Calculated properties

| Crystal | Symmetry | System | Functional | Remark | Result | experimental value |
|---|---|---|---|---|---|---|
| Ba1 Bi1 Na1 O6 Zr1 | P4/nmm, tetragonal | -1% [110] uniaxial strain | r2SCAN | - | cell parameter a 5.863 Å; lattice constant c 8.382 Å; density 6.415 g cm⁻³; avg. NN distance r$_{NN}$ 2.234 Å; shortest O nearest-neighbour distance 2.012 Å; maximum first-shell O–neighbour separation r$_{max}$ 2.179 Å | - |
| Ge5Si7 | P3m1 | - | revPBE | - | conduction-band effective mass 0.28 m_0 | - |
| GaP | R-3m | -1% biaxial strain in the (11-20) plane | r2SCAN+D4 | - | atomic volume 19.8 Å^3/atom | unstrained GaP (F-43m): volume = 20.24 Å³/atom (diffraction) |
| Ge3 N8 Si2 Sn1 | Pm, monoclinic | +1.5% biaxial strain parallel to (001) | PET-OMat-S (machine-learned potential) | - | E(ε) − E(0) 4.475 meV/atom; half-trace of the in-plane stress tensor (compression negative) 3.720 GPa | - |
| Be2InN2Cl | P-6m2 | on the lattice of Be2YN2Cl | PBE | - | lowest ω$_{opt}$(Γ) (< 0 if imaginary) -131.3 cm-1 | - |
| S4 Ta1 W1 | P$\bar{6}$m2, hexagonal | (0001) in-plane biaxial strain of +2%, no out-of-plane cell relaxation | rev-vdW-DF2 | - | average DOS within approximately ±0.2 eV of the Fermi level 0.406 states/eV per atom; E(ε) − E(0) 12.92 meV/atom; half-trace of the in-plane stress tensor (compression negative) 5.277 GPa | - |
| C2 Fe1 Mn7 | P4/mmm, tetragonal | - | MACE-MPA-0 (machine-learned potential) | - | bulk modulus B$_{0}$ 139 GPa | - |
| La2 Ni1 Pd1 Si4 | Amm2, orthorhombic | - | PBEsol | - | atomic volume 18.5 Å^3/atom | - |
| Ge1 Se4 Sn1 | P$\bar{3}$m1, trigonal | - | PBE+D3(BJ) | - | shear modulus (VRH average) 18.68 GPa; E$_{VRH}$ 47.99 GPa; stiffness matrix element C11 106.8 GPa; stiffness matrix element C12 35.60 GPa; stiffness matrix element C13 22.55 GPa; stiffness matrix element C33 30.35 GPa | - |
| Al2TaNbO8 | Cm | -2.4% biaxial strain in the (010) plane | SevenNet-l3i5 (machine-learned potential) | - | E(ε) − E(0) 15.78 meV/atom; half-trace of the in-plane stress tensor (compression negative) -8.966 GPa | - |
| Hf1 S4 Sn1 | - | two-dimensional structure | PBEsol | - | calculated band-gap energy 0.25 eV | - |
| In3B5N8 | Pmm2 | - | LDA | - | calculated E$_{g}$^dir 0.705 eV | - |
| C1 Si1 Ti2 | R$\bar{3}$m, rhombohedral | - | PBE | doubtful: it includes the strain energy of another functional's geometry | E$_{f}$ -0.75 eV atom⁻¹ | - |
| Bi2 Cu1 | I4/mmm, tetragonal | at the lattice parameters of CuIn$_{2}$ | PBE+D3(BJ) | - | average DOS within approximately ±0.2 eV of the Fermi level 0.506 states/eV per atom; average Fermi velocity 9.942 10⁵ m/s | - |
| Na2 O4 Si1 Zn1 | Pc, monoclinic | -1.2% biaxial strain parallel to (001) | revPBE | doubtful | harmonic mean of the directional hole effective masses 2.961 m_0 | - |
| In1 O4 V1 | Cmmm, orthorhombic | - | TPSS | - | calculated E$_{g}$^dir 0.726 eV | - |
| N6 Ti5 Zr1 | P$\bar{3}$m1, trigonal | - | PET-OMat-S (machine-learned potential) | - | shear modulus (VRH average) 149.6 GPa; E$_{VRH}$ 377.9 GPa; stiffness matrix element C11 453.8 GPa; stiffness matrix element C12 160.9 GPa; stiffness matrix element C13 180.0 GPa; stiffness matrix element C33 438.7 GPa | - |
| Hf4TiN5 | C2/m | +3% shear strain between [010] and [001] | PBE | - | average DOS within approximately ±0.2 eV of the Fermi level 0.366 states/eV per atom; E(ε) − E(0) 6.015 meV/atom; shear stress σ$_{s}$ 5.624 GPa | - |
| 8H-SiC | - | -1.5% [0001] uniaxial strain | GFN1-xTB (tight binding) | - | atomic volume 11.2 Å^3/atom | unstrained SiC (8-layer polytype, P63mc): volume = 10.34 Å³/atom (diffraction) |
| Ga1 N3 Sc1 Y1 | Cm, monoclinic | -3% biaxial strain parallel to (001) | PBEsol | - | conduction-band effective mass 0.24 m_0 | - |
| Ni6 Pt1 | C2/m, monoclinic | AFM, alternating (010) planes | PBEsol | - | density 11.71 g cm⁻³; avg. NN distance r$_{NN}$ 2.442 Å | - |
| Al1 In1 N2 | P3m1, trigonal | +1% biaxial strain parallel to (0001) | PBE+D3 | - | atomic volume 13.2 Å^3/atom | - |
| Al1 Cu1 O4 Si1 | I2$_{1}$2$_{1}$2$_{1}$, orthorhombic | at 3 gigapascals | PBEsol | doubtful | harmonic mean of the directional hole effective masses 5.419 m_0 | - |
| Ge2 Si1 | P$\bar{3}$m1, trigonal | - | LAK | - | calculated E$_{g}$^dir 1.206 eV | - |